Ta3V3GaGe (R3) was studied in PET-MAD-S 1.6 (machine-learned potential), where its compression modulus equals 164 GPa.
willemite-II Si3N4 (I-43d) was studied in DFT-PBE, where its compression modulus equals 252 GPa. In experiments on Si3N4 (β, P63/m), the bulk modulus is 236 GPa.
Sb2SSeTe (R3m) was studied in PET-MAD-S 1.6+D3(BJ) (machine-learned potential), where its compression modulus equals 30 GPa.
Within PET-OMat-S (machine-learned potential), InAlAsSb (Pmm2) (using the GaAlAsSb cell parameters) is found to have a compression modulus of 76 GPa.
Within DFT-PBE, ordered Si0.5Ge0.5 (P6_3/mmc) is found to have a compression modulus of 73 GPa.
ordered Hg0.5Zn0.5S (P3m1) was studied in PET-OMat-S+D3(BJ) (machine-learned potential), where its compression modulus equals 63 GPa.
ordered HgSe0.2Te0.8 (R3m) was studied in MACE-MPA-0 (machine-learned potential), where its compression modulus equals 38 GPa.
Within MACE-MPA-0 (machine-learned potential), NbPtAl2 (I-4m2) is found to have a compression modulus of 188 GPa.
Within SevenNet-0 (machine-learned potential), B2 LiAg is found to have a compression modulus of 40 GPa.
Within PET-MAD-S 1.6 (machine-learned potential), 2H-CuAlO2 (P63/mmc) is found to have a compression modulus of 178 GPa. In experiments on CuAlO2 (R-3m), the bulk modulus is 200 GPa (high-pressure X-ray diffraction).
MgCd3ZnTe5 (Cm) was studied in SevenNet-l3i5 (machine-learned potential), where its compression modulus equals 36 GPa.
RuCu2Al6 (I4/mmm) was studied in PET-OMAD-S (machine-learned potential), where its compression modulus equals 108 GPa.